Simulation summary

## Ga3AlN4 (P3m1), (11-20) surface, 8.0 Å film
PBE results
E$_{surf}$: 1.8 J m-2

## Mo$_{2}$WO$_{9}$ (Cmmm, #65)
PBE results
remark: doubtful: the cell and its end members may not have kept one structure
ΔH$_{mix}$ relative to WO$_{3}$ (P6/mmm) and MoO$_{3}$ (P6/mmm): 0.961 meV per atom

## CuZnSTe (R3m, #160)
r2SCAN results
N(E) within ~0.2 eV of E$_{F}$: 0.390 states/eV per atom
Fermi-surface average of v$_{F}$: 4.769 10⁵ m/s

## ThGa$_{2}$ (P6/mmm, #191), lead substitutional on gallium, 1-in-16 doping, with -0.75% equibiaxial strain parallel to (0001)
PBEsol results
remark: doubtful
N(E) within ~0.4 eV of E$_{F}$: 0.495 states/eV per atom

## Pt2SeTe3 (Cm), (010) surface, 8.0 Å film
PBE results
work function Φ: 4.9 eV

## Co$_{2}$HfSi$_{2}$ (I4/mmm, #139)
r2SCAN results
N(E) within ~0.2 eV of E$_{F}$: 0.427 states/eV per atom

## wurtzite cadmium telluride(10$\bar{1}$0) surface, 4.0-Å-thick slab
PBEsol results
mean nearest-neighbor separation: 2.750 Å
film thickness measured between the outermost atomic centers: 2.084 Å
shortest interatomic distance: 2.750 Å

## Al4PSbAs2 (I-4)
PBEsol results
incompressibility: 70 GPa

## magnesium telluride (MgTe) (P6$_{4}$22, #181), (10$\bar{1}$0) facet, 14.2-Å-thick slab
HSE06@PBE results
EA: 3.7 eV

## NaLaOSe (R3m), (11-20) surface, 4.0 Å film
r2SCAN results
EA: 1.9 eV

## baddeleyite (zirconia)
LDA results
lattice constant a: 5.087 Å
unit-cell parameter b: 5.185 Å
lattice constant c: 5.241 Å
mass per unit volume: 6.003 g/cm^3
mean nearest-neighbor separation: 2.073 Å
angle β between the conventional lattice vectors a and c: 99.50 °
measured: a = 5.145, b = 5.208 Å (monoclinic (baddeleyite), on the paper's own axes), density = 5.65 g/cm³ (monoclinic)

## brookite TiO2 (Pbca), (010) surface, 9.3 Å film
SevenNet-0 (machine-learned potential) results
E$_{surf}$: 0.7 J m-2
measured: TiO2 (brookite, Pbca): mean surface energy = 1 J/m² (calorimetry)